AlPS₄ [P4₂/nmc] was studied in r2SCAN+rVV10, where its formation enthalpy equals -0.7 eV atom⁻¹.
Na₆TaNbSe₈ [Pm] was studied in HSE06, where its formation enthalpy equals -1.1 eV atom⁻¹.
Within r2SCAN+U, MnSnO4 [P-421m] is found to have a formation enthalpy of -1.9 eV atom⁻¹.
CrH₂IO₆ [P1] was studied in r²SCAN, where its formation enthalpy equals -0.9 eV atom⁻¹.
Within r2SCAN+rVV10, Li₂PtS₃ [P3̄1m] is found to have a formation enthalpy of -0.9 eV atom⁻¹.
La₄Cu₄O₉ [R3m] was studied in r²SCAN, where its formation enthalpy equals -2.4 eV atom⁻¹.
Within PBE, UTiSb [P4/nmm] is found to have a formation enthalpy of -0.2 eV atom⁻¹.
Within r²SCAN, Nd₂TeS₂ [P3̄m1] is found to have a formation enthalpy of -2.2 eV atom⁻¹.
Within r²SCAN, LiZrCu2P2 [P-3m1] (no spin) is found to have a formation enthalpy of -0.7 eV atom⁻¹.
Within r²SCAN, KMgIr₄ZnP₂ [P4/mmm] is found to have a formation enthalpy of -0.5 eV atom⁻¹.
Within r²SCAN, Al₂CrSe₄ [P4₂/mnm] is found to have a formation enthalpy of -0.9 eV atom⁻¹.
LiMnP [P4/nmm] was studied in r2SCAN+rVV10, where its formation enthalpy equals -0.6 eV atom⁻¹.
Cd(OH)Cl [P6₃mc] was studied in r2SCAN+D4, where its formation enthalpy equals -1.3 eV atom⁻¹. Experiment gives Cd(OH)Cl (P63mc) a formation enthalpy of -498 kJ/mol, or -1.29 eV/atom (powder, 298 K, observed value from the National Bureau of Standards thermochemical tables).
Within r2SCAN+D4, GeSbH₄Cl₃ [R3m] is found to have a formation enthalpy of -0.4 eV atom⁻¹.
Gd₂ONF [P3m1] was studied in r²SCAN, where its formation enthalpy equals -3.1 eV atom⁻¹.
Within r²SCAN, CaMnF5 [C2/c] is found to have a formation enthalpy of -3.4 eV atom⁻¹.
Fr₄SnPo₂Se [C2/c] was studied in r2SCAN+rVV10, where its formation enthalpy equals -0.9 eV atom⁻¹.
Ni3GeBiS2 [R-3m] was studied in r²SCAN, where its formation enthalpy equals -0.3 eV atom⁻¹.
Within r²SCAN, K₂Mn₃S₄ [C222] is found to have a formation enthalpy of -1.3 eV atom⁻¹.
Within r²SCAN, BeTe [R3m] is found to have a formation enthalpy of -0.5 eV atom⁻¹.
Within r2SCAN+U, Mn₂VO₄ [C2/c] is found to have a formation enthalpy of -2.2 eV atom⁻¹.
Within r2SCAN+rVV10, Cs₃Sn₃Bi [R3m] is found to have a formation enthalpy of -0.4 eV atom⁻¹.
Within r2SCAN+rVV10, RbAlGe₂O₆ [Cmcm] is found to have a formation enthalpy of -2.3 eV atom⁻¹.
Cu₂GeSe₂S [Imm2] was studied in r2SCAN+rVV10, where its formation enthalpy equals -0.3 eV atom⁻¹.